* tin dioxide in P6_222: PET-OMAD-S (machine-learned potential) mean atomic volume 22.5 Å³/atom [expt.: SnO2 (P42/mnm): volume 11.92 Å³/atom (diffraction)]
* KCu3MnS4 in P-43m: PW91 magnetic moment per atom 0.33 μ_B/atom
* Fe3Co3Mg2C2 in P4mm, uniaxial [110] strain of +0.5%: SevenNet-0 (machine-learned potential) mean atomic volume 10.9 Å³/atom
* ZrSn3S8 in R-3m: PET-OMat-S (machine-learned potential) lowest optical phonon frequency at Γ (imaginary shown as negative) 20.05 cm⁻¹
* ordered MgBr1.5I0.5 in P3m1: PBE+D3(BJ) lattice constant a 3.903 angstrom, length of lattice vector c 12.78 angstrom, density 4.090 g/cm³, mean nearest-neighbour distance 2.721 angstrom, d_min(Mg–first shell) 2.692 angstrom, d_max from Mg to its first coordination shell 2.859 angstrom
* W2TeSe3, sheet: PBE (remark: doubtful) m_e* 0.49 m_e
* SnCd3Se2Te2 in Pm, fixed SnGe3Se2Te2 cell: rVV10 (remark: without LO-TO splitting) highest-frequency Γ mode without LO–TO splitting 142 cm⁻¹
* FeCoB2 in Pmn21, +2% biaxial strain in the (001) plane: PBEsol d_max from B to its first coordination shell 1.829 angstrom, relative change in the (001) interplanar spacing -1.549 %
* PbGeSi4N8 in I-4: GFN1-xTB (tight binding) lowest optical phonon frequency at Γ (imaginary shown as negative) 112.5 cm⁻¹
* SnZnTe2 in R-3m, external pressure of 4 GPa: MACE-MPA-0 (machine-learned potential) mean atomic volume 26.0 Å³/atom
* tetrataenite (NiFe): LDA magnetic moment per atom 1.47 μ_B/atom [expt.: Fe0.5Ni0.5 (alloy, Fm-3m): saturation moment per atom 1.65 μB (magnetisation)]
* BaZrPb2Se7 in Imma: SevenNet-l3i5 (machine-learned potential) lowest optical phonon frequency at Γ (imaginary shown as negative) -77.11 cm⁻¹